At the PBE+D3(BJ) level, a sheet of Cd2BiI (remark: doubtful: it includes the strain energy of another functional's geometry) shows a ΔH_f of -0.06 eV per atom.
According to WC, Ba2SrHf3O9 (P-3m1) (remark: doubtful: it includes the strain energy of another functional's geometry) has a ΔH_f of -3.59 eV per atom.
According to GGA-PBE, ZrTiN (Pmn21) (remark: doubtful: it includes the strain energy of another functional's geometry) has a ΔH_f of -1.24 eV per atom.
According to r2SCAN+rVV10, ordered GeS1.5Te0.25Se0.25 (Pm) (remark: doubtful: it includes the strain energy of another functional's geometry) has a ΔH_f of -0.25 eV per atom.
At the SCAN level, PtGe (P213) (remark: doubtful: it includes the strain energy of another functional's geometry) shows a ΔH_f of -0.38 eV per atom. In the lab, PtGe (Pnma) shows a formation enthalpy of -90.79 kJ/mol (direct synthesis calorimetry).
At the optB88-vdW level, NbRu2IrO8 (Imm2) (remark: doubtful: it includes the strain energy of another functional's geometry) shows a ΔH_f of -1.70 eV per atom.
At the GGA-PBE level, Mo4NiP (P4/mcc) shows a ΔH_f of -0.19 eV per atom.
At the GGA-PBEsol level, NiPt3Si4 (I4mm) (remark: doubtful: it includes the strain energy of another functional's geometry) shows a ΔH_f of -0.59 eV per atom.